Calculations on ZrPd<sub>8</sub> [#139] with PBEsol yield an atomic volume of 15.0 Å3/atom.
Calculations on NbTiC<sub>2</sub> [#123] with r²SCAN+D3(BJ)-ATM yield an atomic volume of 10.7 Å3/atom.
With PET-OMAD-S (machine-learned potential), we obtain for HAlS2 [R3m] an atomic volume of 16.2 Å3/atom.
Calculations on LaYCu<sub>2</sub>S<sub>4</sub> [#164] (ε<sub>biax</sub> = +1.5% in the (11-20) plane) with PBEsol yield an atomic volume of 27.1 Å3/atom.
Calculations on TiMo<sub>5</sub> [#12] with PET-MAD-S 1.6 (machine-learned potential) yield an atomic volume of 15.7 Å3/atom.
Calculations on K<sub>2</sub>TlInCl<sub>8</sub> [#82] (external pressure of 3 GPa) with PET-OMAD-S (machine-learned potential) yield an atomic volume of 25.8 Å3/atom.
With PET-OMAD-S (machine-learned potential), we obtain for InBP2 [R3m] an atomic volume of 17.7 Å3/atom.
Calculations on C15b MgCu<sub>4</sub>Sn with HISS+SOC yield an atomic volume of 14.6 Å3/atom.
With r2SCAN, we obtain for Cr<sub>3</sub>Co [#47] an atomic volume of 11.1 Å3/atom.
Calculations on BeZnTeS [Cm] with PET-OMAD-S (machine-learned potential) yield an atomic volume of 20.4 Å3/atom.
Calculations on NaAgPtBr<sub>6</sub> [#149] with PBEsol yield an atomic volume of 28.9 Å3/atom.
With r²SCAN+D3(BJ)-ATM, we obtain for KAuF<sub>6</sub> (potassium hexafluoroaurate) [#148] an atomic volume of 14.3 Å3/atom. Experiment gives KAuF6 (R-3m) a volume of 14.83 Å³/atom (diffraction).
Calculations on KNaLiAs [#160] with MACE-MPA-0 (machine-learned potential) yield an atomic volume of 28.9 Å3/atom.
With HSE12s, we obtain for MgCdInBi [Pmmm] an atomic volume of 25.7 Å3/atom.
With r²SCAN+D3(BJ)-ATM, we obtain for Cu<sub>2</sub>HgO<sub>3</sub> [#166] an atomic volume of 11.4 Å3/atom.
With HSE06, we obtain for Ga<sub>4</sub>AlN<sub>3</sub>Sb<sub>2</sub> [#160] an atomic volume of 16.6 Å3/atom.
Calculations on alpha-PbO2-type SnO2 [Pbcn] (+2.4% biaxial strain in the (001) plane) with CHGNet 0.3.0 (machine-learned potential) yield an atomic volume of 12.7 Å3/atom. Experiment gives unstrained SnO2 (P42/mnm) a volume of 11.92 Å³/atom (diffraction).
With PBEsol, we obtain for Rb<sub>2</sub>NbCl<sub>3</sub>F [#71] (remark: doubtful: two programs disagree under PBEsol) an atomic volume of 24.5 Å3/atom.
With HSE12s, we obtain for CaLaAuCu [#38] an atomic volume of 26.5 Å3/atom.
Calculations on HfAg<sub>5</sub> [#123] with PBEsol yield an atomic volume of 17.3 Å3/atom.
With PBEsol, we obtain for HgBi<sub>2</sub>F<sub>8</sub> [#12] an atomic volume of 15.4 Å3/atom.
With vdW-DF2, we obtain for Mg4SSe3 [Pm-3m] (-0.5% uniaxial strain along [001]) an atomic volume of 21.1 Å3/atom.
Calculations on GaAlB<sub>2</sub>P<sub>4</sub> [#38] with HISS+SOC yield an atomic volume of 15.5 Å3/atom.
With PET-OMat-S (machine-learned potential), we obtain for NbTi<sub>3</sub>Sb<sub>2</sub>P<sub>2</sub> [#156] (+3% axial strain in the [0001] direction) an atomic volume of 18.5 Å3/atom.
With LDA, we obtain for Mg4CdS5 [R3m] an atomic volume of 22.8 Å3/atom.
Calculations on Sr2AuAl7 [P-4m2] with r2SCAN yield an atomic volume of 21.7 Å3/atom.
Calculations on Mn<sub>2</sub>Ge [#194] with MACE-MPA-0 (machine-learned potential) yield an atomic volume of 13.0 Å3/atom.
Calculations on Mg<sub>6</sub>Ga<sub>3</sub>Si<sub>2</sub>Ge [#5] (ε<sub>biax</sub> = -0.8% in the (001) plane) with PBEsol yield an atomic volume of 19.0 Å3/atom.
Calculations on Cd3BeS2Se2 [R3m] with HSE06 yield an atomic volume of 24.2 Å3/atom.
Calculations on ScPt<sub>2</sub>Ga [#194] with r²SCAN+D3(BJ)-ATM yield an atomic volume of 16.9 Å3/atom.
Calculations on Zr<sub>3</sub>NiO [#63] (ε<sub>biax</sub> = +1% in the (001) plane) with PBEsol yield an atomic volume of 15.8 Å3/atom.
With SevenNet-0 (machine-learned potential), we obtain for BaSr<sub>2</sub>Ca<sub>2</sub>O<sub>5</sub> [#12] an atomic volume of 17.1 Å3/atom.